Computed values

formula  symmetry  case  method  remark  net magnetization [Bohr magnetons per atom]  lab value
hexagonal Laves phase ScFe2  P63/mmc, #194  -  DFT (PBE)  -  0.88  net moment 0.967 μB/atom (at 4.2 K, by magnetometry)
SrCr3Mn4O12  Im-3, #204  -  PBE+U  -  1.20  -
RuCoCu2  Fm-3m, #225  in the RuCoAl2 lattice  DFT (PBE)  -  0.77  -
CsCl-type HfCo  -  -  r2SCAN meta-GGA  not the ground state; doubtful  0.49  -
V2SbTe2  P63/mmc, #194  -  r2SCAN meta-GGA  -  0.64  -
Na2LiNi3O6  P-1  -  RPBE  -  0.25  -
BiVTe4  P2/m  -1.2% biaxial strain in the (001) plane  DFT (PBE)  -  0.15  -
NiPSe3  R3, #146  +1.5% equibiaxial strain in (0001)  DFT-LDA  -  0.00  -